## D024 TiPt3 (P63/mmc), Pb substituting for Pt (site 1 of 2), 1 in 24
MACE-MPA-0 (machine-learned potential) results
substitution energy E_sub: 2.3 eV

## hexagonal Au3Co2Ti3 (P-62m), (10-10) slab, 5.9 Å film
HSEsol results
remark: doubtful: it includes the strain energy of another functional's geometry
surface formation energy: 2.7 J m⁻²

## tetragonal FeYC (P42/mmc), neutral V_Y center, 24-atom cell, from the pure elements
r²SCAN results
E_f: 5.7 eV

## trigonal Mo4W2Ta3 (P-3m1)
HSE results
DOS near EF (about ±0.4 eV): 0.409 states/eV per atom

## trigonal Al3CuY3Ge2 (P31m)
r²SCAN results
cell parameter a: 7.012 angstrom
length of lattice vector c: 4.150 angstrom

## tetragonal AlCuBaSi2 (I-4m2), Zn_Si center, 1 in 10
r²SCAN results
cell parameter a: 4.364 angstrom
length of lattice vector c: 10.48 angstrom
average distance from the impurity site to the 5 nearest atoms: 2.646 angstrom
per-atom volume change ΔV/V0: 0.621 %

## cubic FeK2O6I (Fm-3m), neutral He_i center, 40-atom cell
HSE results
remark: not the ground state
calculated maximum gap around the Fermi energy: 1.691 eV
calculated ε(lowest unoccupied) − ε(highest occupied): 1.691 eV
net spin magnetic moment per cell: 20 Bohr magnetons
largest on-site spin moment: 4.189 Bohr magnetons

## trigonal HgScCsF6 (P312), neutral H_i center, 27-atom cell
r2SCAN+D3(BJ)-ATM results
net spin magnetic moment per cell: 1 Bohr magnetons
largest on-site spin moment: 0.310 Bohr magnetons

## orthorhombic In2Pt3Sb (Cmcm), (010) slab, 7.1 Å film
HSE results
calculated bandgap: 0.0 eV

## rhombohedral TlK2AsCl6 (R3)
r²SCAN results
cell parameter a: 7.547 angstrom
length of lattice vector c: 19.07 angstrom

## rhombohedral LaGaO3 (R-3c)
DD-RSH-CAM results
calculated maximum gap around the Fermi energy: 6.802 eV
calculated ε(lowest unoccupied) − ε(highest occupied): 6.802 eV
measured: LaGaO3 (Pnma): band gap 4.4 eV

## orthorhombic SnCu2S3 (Imm2), (010) slab, 5.7 Å film
DFT-LDA results
ionization potential: 5.4 eV
measured: SnCu2S3 (Cc): ionisation energy 5.18 eV (powder, photoemission yield spectroscopy)

## tetragonal PtZnCaGe2 (I-4m2), (100) slab, 8.3 Å film
GGA-PBEsol results
DOS near EF (about ±0.2 eV): 0.425 states/eV per atom

## NbCu2Al (P4/mmm)
GGA-PBEsol results
DOS near EF (about ±0.4 eV): 0.534 states/eV per atom

## trigonal AlSCl (P3m1), two-dimensional (2D) nanosheet, 1 layer
SG4 results
calculated bandgap: 3.4 eV

## hexagonal Sn2Al3PtCa3 (P-62m), (10-10) slab, 18.8 Å film
DFT-LDA results
remark: doubtful: it includes the strain energy of another functional's geometry
surface formation energy: 1.1 J m⁻²

## triclinic Sn2AuPd8 (P-1), In_Sn center, 1 in 6
GGA-PBEsol results
DOS near EF (about ±0.4 eV): 0.527 states/eV per atom

## FeLi6Cl8 Suzuki phase, Br_Cl center (6-fold site), 6.25% Br
GGA-PBEsol results
spin polarization P close to the Fermi level: -100 %
net spin magnetic moment per cell: 7.999 Bohr magnetons
largest on-site spin moment: 3.477 Bohr magnetons

## CdZn3Se3Te (P3m1)
GGA-PBEsol results
bulk modulus B: 55 GPa

## trigonal Ni3IrSe8 (P-3m1)
MS-PBEl results
calculated bandgap: 0.0 eV

## monoclinic AuZrGe2 (C2/m), Cd_Au center, 1 in 8
r²SCAN results
substitution energy E_sub: 0.0 eV

## D88 Zr5Si3, Zn_Si center, 1 in 12
PET-OMat-S (machine-learned potential) results
substitution energy E_sub: 1.8 eV

## monoclinic Sn6AuNi3 (C2/m)
WC results
DOS near EF (about ±0.4 eV): 0.386 states/eV per atom

## trigonal Sn2Al3ZnCa3 (P31m), Ge_Sn center, 1 in 12
r2SCAN+D3(BJ)-ATM results
substitution energy E_sub: -0.1 eV